DFT results

Task: estimate the PySCF (B3LYP, small basis) result for B(C(F)(C(F)(F)F)C(F)(F)F)(C(F)(F)C(F)(F)F)Cl, 100 °C.
Answer: transition-state energy on oxide 0.19 eV and ΔE_r on the oxide surface -0.58 eV

Q: What does our DFT code (PBEsol) give for Si: silicon with 1 B and 3 N added, and 3 Si removed, structure 08c5aa?
A: The total energy change from the initial state is 1.18 eV.

Q: What does r2SCAN give for SrPuN2 (R-3m)?
A: The mean atomic volume is 16.5 Å^3/atom.

Task: estimate the DFT code (LDA, rigid bands) result for Br|Ge2Si2|CN at +1.5% strain with 8×10¹² electrons per cm².
Answer: Stark contribution to the band-gap shift 65 meV, V_gate -0.280 V and gate-stack CET 1.53 nm

Q: What does VASP (PBEsol) give for +0.6%-strained GaAs with germanium doping of 2.2×10¹³ cm⁻³?
A: The dopant binding energy E_B is 20.5 meV, the square root of the mean-square radius is 4.52 nm and the freeze-out temperature is 31.8 K.

Q: What does VASP and PySCF (embedded CASSCF) give for Cr³⁺ in Rb2NaInF6 at P = 2.5 GPa?
A: The ⁴T_2 absorption band maximum is 1.760 eV, the Stokes shift of the ⁴T_2 band is 0.325 eV and the hν_em is 1.435 eV.

Q: What does PBEsol give for ScCuSn (Pnma)?
A: The enthalpy of formation is -0.54 eV/atom.

Task: estimate the r2SCAN result for KRhAsF (#123).
Answer: enthalpy of formation -1.09 eV/atom

Task: estimate the optB88-vdW result for 2H-tin(IV) sulfide.
Answer: enthalpy of formation -0.44 eV/atom
In the lab, SnS2 (P-3m1) shows a formation enthalpy of -153.6 kJ/mol (hexagonal, 298.15 K).

Q: What does HSE06 give for RbLaSe2 (#166)?
A: The computed bandgap energy is 3.00 eV.

Q: What does r2SCAN give for PrNiH2 (#63) (remark: 4f moments left out; the magnetic order is undecided)?
A: The highest magnetic moment on any atom is 0.52 Bohr magnetons, the spontaneous magnetization is 0.00 T, the magnitude of the spin polarization at the Fermi level is 0.0 % and the magnetic energy difference ΔE = E_other − E_FM (lowest-energy other order) is -4.4 meV per magnetic atom.

Q: What does r2SCAN give for cubic Laves phase SrPd2?
A: The bulk modulus K is 91 GPa.

Task: estimate the r2SCAN result for PaSb (#225).
Answer: mean atomic volume 29.3 Å^3/atom

Task: estimate the PBE result for a (011)-oriented surface of ScS2 (#71).
Answer: valence band maximum below the vacuum level 5.86 eV

Task: estimate the DFT code (PBE) result for Y3Si5 on silicon with a substrate doping of 2 × 10²⁰ cm⁻³.
Answer: Schottky barrier height for electrons 0.0499 eV, ideal work of separation 2.64 J m⁻², E_F depth into the slab bands 0.00 eV and log₁₀ ρ_c (p-type) -8.16 Ω cm²

Q: What does r2SCAN give for Sr8Ti7GeO24 (#148)?
A: The mass density is 5.25 g/cm3, the formation energy ΔE_cp relative to the most competing phases is 3 meV per atom and the cohesion energy is 6.31 eV/atom.

Task: estimate the PBEsol result for Al PKA in the Si lattice.
Answer: formation energy of the Frenkel defect 4.77 eV and defect-pair relaxation volume -21.7 Å^3

Q: What does r2SCAN give for CsBi2F7 (#65)?
A: The mass density is 5.78 g/cm3, the formation energy ΔE_cp relative to the most competing phases is 21 meV per atom and the cohesion energy is 3.84 eV/atom.

Q: What does VASP (PBEsol with hybrid band edges) give for GaAs with 35% GaP, doped with 10^18.9 cm⁻³ Mg, grown at 1000 °C with anion share 0.5 and 10^−1 bar of hydrogen, annealed at 475 °C?
A: The log10 p (cm^-3) is 18.84, the acceptor level above the valence band maximum is 0.0269 eV and the supersaturation (μ − μ_sat) is 0.000391 eV.

Q: What does r2SCAN give for K5LiSc6Cl12F12 (#4)?
A: The bulk modulus K is 22 GPa.

Q: What does r2SCAN give for Ag3NbS4 (#31)?
A: The mass density is 4.83 g/cm3, the formation energy ΔE_cp relative to the most competing phases is 9 meV per atom and the cohesion energy is 3.91 eV/atom.

Q: What does our DFT code (r2SCAN) give for GaSe, doped with 10^16.2 cm⁻³ Zn, grown at 600 °C with anion share 0.7?
A: The log10 p (cm^-3) is 16.02, the log₁₀ of the charge carried by compensating defects in e per cm³ is 12.01, the log10 of the solubility limit in cm⁻³ is 17.72 and the supersaturation (μ − μ_sat) is -0.475 eV.

Task: estimate the r2SCAN result for Tl2TiF6 (P-3m1).
Answer: ion-clamped dielectric constant (r²SCAN) 3.11

Task: estimate the PBE with harmonic transition-state theory and trapping result for hydrogen in rhodium with 1000 ppm of titanium at +1.5 GPa and 145°C (remark: positive pressure is hydrostatic tension).
Answer: decimal logarithm of the apparent diffusion coefficient in square metres per second -12.01 and base-10 logarithm of the permeability coefficient in mol/(m s Pa^½) -14.72

Q: What does r2SCAN give for YGaS2 (#166)?
A: The enthalpy of formation is -1.52 eV/atom.

Task: estimate the HSE06 result for 12R-lead diiodide.
Answer: computed bandgap energy 2.94 eV
In the lab, PbI2 (P-3m1) shows a band gap of 2.55 eV.

Q: What does VASP (PBEsol) give for CdTe-based alloy (ZnTe fraction: 25%, dopant: As, doping level: 10^17.4/cm³, growth temp.: 420 °C, anion share: 0.2)?
A: The log10 p (cm^-3) is 17.33 and the supersaturation (μ − μ_sat) is -0.355 eV.

Q: What does PBE give for LaRuGe (#129)?
A: The enthalpy of formation is -0.68 eV/atom.

Task: estimate the r2SCAN result for the (01-12) surface of LaAgO2 (R-3m).
Answer: E_surf 0.57 J m⁻²

Q: What does r2SCAN give for LiCo2Ge (#225)?
A: The mean atomic volume is 10.8 Å^3/atom.
As measured, LiCo2Ge (Fm-3m) has a volume of 11.41 Å³/atom (diffraction).

Task: estimate the r2SCAN result for LuGaGeO5 (#55).
Answer: mean atomic volume 10.8 Å^3/atom

Task: estimate the r2SCAN+rVV10, averaged at 300 K result for TlSbF8 (#2).
Answer: avg. m_h* 10.63 m_e